Computed values

revPBE gives a 2D sheet of ZrSSe (P$\bar{3}$m1) (thickness of 3 layers) (remark: doubtful) an E$_{vac}$ − E$_{CBM}$ of 5.65 eV. PBE0 gives the (11$\bar{2}$0) facet of potassium yttrium tetrafluoride (KYF$_{4}$) (R$\bar{3}$m) (film thickness 10.1 Å) an E$_{vac}$ − E$_{CBM}$ of 0.59 eV. DFT (PBE) predicts that a 2D sheet of Sn$_{3}$S$_{2}$Se$_{4}$ (R3) (1 monolayer) (remark: doubtful) has an E$_{vac}$ − E$_{CBM}$ of 5.28 eV. r2SCAN+rVV10 gives a 2D sheet of InGaSeTe (R3m) (thickness of 2 layers) (remark: doubtful) an E$_{vac}$ − E$_{CBM}$ of 4.49 eV. HSE06 hybrid DFT predicts that the (11$\bar{2}$0) facet of SnSi$_{2}$ (P3m1) (8.3-Å-thick slab passivated with hydrogen) has an E$_{vac}$ − E$_{CBM}$ of 3.24 eV. DFT (PBEsol) gives the (010) surface of NiVTe4 (P21/m) (3.6 Å film) an E$_{vac}$ − E$_{CBM}$ of 4.86 eV. DFT (PBEsol) predicts that the (11$\bar{2}$0) facet of PbSnSSe (R3m) (film thickness 8.4 Å) has an E$_{vac}$ − E$_{CBM}$ of 3.60 eV. DFT-LDA gives the (100) facet of SiSn (Pmma) (4.1-Å-thick slab passivated with hydrogen) an E$_{vac}$ − E$_{CBM}$ of 3.32 eV. DFT-LDA gives a sheet of WS2 (P63/mmc) (1 layer) an E$_{vac}$ − E$_{CBM}$ of 3.95 eV. As measured, WS2 (R3m) has an electron affinity of 3.62 eV (film, 1 layer, inverse photoemission with UPS). DFT (PBEsol) gives the (100) facet of monoclinic aluminum orthoniobate (film thickness 17.4 Å) an E$_{vac}$ − E$_{CBM}$ of 4.48 eV. HSE06 hybrid DFT gives the (11$\bar{2}$0) facet of Ga$_{2}$Al$_{3}$As$_{5}$ (R3m) (film thickness 8.1 Å) an E$_{vac}$ − E$_{CBM}$ of 3.87 eV. WC gives the (11-20) surface of GaAlNP (P3m1) (8.6 Å film) an E$_{vac}$ − E$_{CBM}$ of 3.88 eV.